First-principles data

Formula & Space group & Functional & Result & lab value \\
\hline
KZn4(BO3)3 & P2/c & r2SCAN+rVV10 & unit-cell parameter a 6.801 Å; lattice parameter b 4.981 Å; unit-cell edge length c 12.359 Å; lattice angle β 91.61 ° & - \\
RbYTe$_{2}$O$_{6}$ & Pnma & revPBE+D3 & unit-cell parameter a 13.611 Å; lattice parameter b 6.120 Å; unit-cell edge length c 8.629 Å & a = 13.728, b = 6.041, c = 8.632 Å (298 K, diffraction, on the paper's own axes) \\